DFT results

Calculations on Ga-II (I-43d) (uniaxial [110] strain of -3%) with PET-OMat-S (machine-learned potential) yield a mean atomic volume of 19.1 Å³ per atom. Experiment gives unstrained Ga (Cmcm) a volume of 18.68 Å³/atom (257 K, diffraction).

Calculations on KLuSn2O6 (P4/mmm) with PBE+D3(BJ) yield a mean atomic volume of 13.3 Å³ per atom.

With LDA, we obtain for Ni2GeSi (Pmn21) (uniaxial [100] strain of +3%) a mean atomic volume of 12.1 Å³ per atom.

With LDA, we obtain for SnHf3O8 (P3m1) (+1.5% biaxial strain in the (0001) plane) a mean atomic volume of 29.3 Å³ per atom.

With LDA, we obtain for NaCl-type LaN a mean atomic volume of 18.0 Å³ per atom. In experiments on LaN (Fm-3m), the volume is 18.50 Å³/atom (diffraction).

Calculations on orthorhombic tridymite (SiO2) (C2221) (-2.4% biaxial strain in the (001) plane) with PET-MAD-S 1.6 (machine-learned potential) yield a mean atomic volume of 14.2 Å³ per atom. Measurements on unstrained SiO2 (C2221) find a volume of 15.08 Å³/atom (diffraction).

Calculations on Cd4GeSiO8 (P3m1) with SevenNet-l3i5 (machine-learned potential) yield a mean atomic volume of 14.2 Å³ per atom.

With PBEsol, we obtain for ZnTe (P63/mmc) a mean atomic volume of 22.8 Å³ per atom. Experiment gives ZnTe (F-43m) a volume of 28.08 Å³/atom (diffraction).

Calculations on K4Ni2O5 (P21/c) with PBE+U yield a mean atomic volume of 16.8 Å³ per atom.

With WC, we obtain for HfZn3 (I4/mmm) a mean atomic volume of 15.3 Å³ per atom.

Calculations on TiSiC2 (P3m1) with MACE-MPA-0 (machine-learned potential) yield a mean atomic volume of 11.7 Å³ per atom.

With r²SCAN, we obtain for rock-salt PbTe (P = 1.5 GPa) a mean atomic volume of 33.6 Å³ per atom. In experiments on PbTe (Fm-3m) at ambient pressure, the volume is 33.36 Å³/atom (120 K, diffraction).

Calculations on W3MoO12 (I4mm) (P = 4 GPa) with PET-MAD-S 1.6 (machine-learned potential) yield a mean atomic volume of 13.6 Å³ per atom.

With MACE-MPA-0 (machine-learned potential), we obtain for Ge2HfNbO6 (I4mm) (P = 6 GPa) a mean atomic volume of 13.5 Å³ per atom.

Calculations on SbTaP2Cl2 (P-6m2) with PBE+D3(BJ) yield a mean atomic volume of 23.0 Å³ per atom.

Calculations on cubic BiF3 (P-43m before relaxation) with PBE+D3(BJ) yield a mean atomic volume of 11.7 Å³ per atom. As measured, it has a volume of 12.10 Å³/atom (295 K, diffraction).

With LDA, we obtain for Ga3Al2Sb5 (R3m) (+1.5% uniaxial strain along [1-100]) a mean atomic volume of 28.3 Å³ per atom.

With SevenNet-l3i5+D3(BJ) (machine-learned potential), we obtain for Pb2HfZrO6 (R3m) a mean atomic volume of 14.7 Å³ per atom.

With MACE-MPA-0 (machine-learned potential), we obtain for Ta2MoWSi8 (C222) a mean atomic volume of 13.9 Å³ per atom.

With PBE+U, we obtain for AgVTiO4 (Cmcm) a mean atomic volume of 12.2 Å³ per atom.

Calculations on SiGe (P-6m2) (biaxial ε∥ = -0.5%, (10-10) plane) with MACE-MPA-0 (machine-learned potential) yield a mean atomic volume of 21.7 Å³ per atom.

With PBEsol, we obtain for rhombohedral BiAlO3 (biaxial ε∥ = -2%, (0001) plane) a mean atomic volume of 10.8 Å³ per atom.

With MACE-MPA-0 (machine-learned potential), we obtain for SnSiO4 (Pmmm) (P = 5 GPa) a mean atomic volume of 10.2 Å³ per atom.

Calculations on BaSc2NbO6 (R32) with PBEsol yield a mean atomic volume of 13.0 Å³ per atom.

Calculations on AgSe (C2/c) with PW91 (remark: doubtful: it relaxed to a cell whose proportions differ from the given one's by over 8%) yield a mean atomic volume of 23.5 Å³ per atom.

Calculations on Ge3Si (P3m1) (biaxial ε∥ = -2.25%, (0001) plane) with r²SCAN yield a mean atomic volume of 21.3 Å³ per atom.

Calculations on chernovite (YAsO4) with r²SCAN yield a mean atomic volume of 13.2 Å³ per atom. In experiments on it, the volume is 12.40 Å³/atom (diffraction).

With MACE-MPA-0+D3(BJ) (machine-learned potential), we obtain for W4Se5Te3 (Cm) (uniaxial [001] strain of -0.75%) a mean atomic volume of 22.2 Å³ per atom.

Calculations on InGaP2 (P3m1) (uniaxial [0001] strain of +0.8%) with PET-OMat-S+D3(BJ) (machine-learned potential) yield a mean atomic volume of 23.0 Å³ per atom.

Calculations on GeSi2O6 (C222) (uniaxial [010] strain of +1%) with PBEsol yield a mean atomic volume of 14.7 Å³ per atom.

Calculations on CoPt (R-3m) with LDA yield a mean atomic volume of 12.8 Å³ per atom. In the lab, CoPt (P4/mmm) shows a volume of 13.34 Å³/atom (diffraction).

Calculations on PdCoSe2 (R-3m) (biaxial ε∥ = -2.4%, (0001) plane) with PBE yield a mean atomic volume of 18.0 Å³ per atom.